DFT results

| Crystal | Symmetry | System | lab value | Method | Rigidity modulus [GPa] | Young's modulus [GPa] |
|---|---|---|---|---|---|---|
| CuInSe2 | Pna21 | no spin | CuInSe2 (I-42d): shear modulus 21.81 GPa (polycrystal, 295 K, from pulse-echo speeds of sound); CuInSe2 (chalcopyrite, I-42d): Young's modulus 68.8 GPa (ultrasound) | r²SCAN | 23 | 61.4 |
| orthorhombic MgCaF4 | Cmc2_1, no. 36 | - | - | r²SCAN | 31 | 82 |
| triclinic copper tungstate | P-1, no. 2 | - | - | r²SCAN | 57 | 148 |
| D019 PtCo3 | P6_3/mmc, no. 194 | - | - | r²SCAN | 97 | 255 |